Simulation summary

crystal	space group	experiment	method	enthalpy of formation [eV/atom]
CsYHgSe3	Cmcm	-	DFT (r2SCAN)	-1.5
Cr3Si-type trimolybdenum silicide	-	formation enthalpy = -122 kJ/mol, or -0.3161 eV/atom (molten-electrolyte EMF)	vdW-DF3-opt2	-0.3
dimorphite (As4S3)	Pnma	-	PBE+D3	-0.1
NaB15	Imma	-	r²SCAN-L	-0.1
YAu3	Pmmn	-	HSE06, corrected for spin-orbit coupling	-0.7
lutetium monosilicide	Cmcm	-	B3LYP	-0.7
Rb3Nb2AsSe11	Cc	-	DFT (r2SCAN)	-0.9
Ag2PdO2	Immm	-	vdW-DF3-opt2	-0.3
Ca10Ge16B6O51	Pba2	-	rev-vdW-DF2	-2.4
Gd2CuO4	I4/mmm	-	B3LYP	-2.9
Ba5Nb4O15	P-3m1	-	HSE06+D3	-3.1
wurtzite ZnS	P63mc	ZnS (phase not stated): formation enthalpy = -205.6 kJ/mol (298 K)	BEEF-vdW	-0.8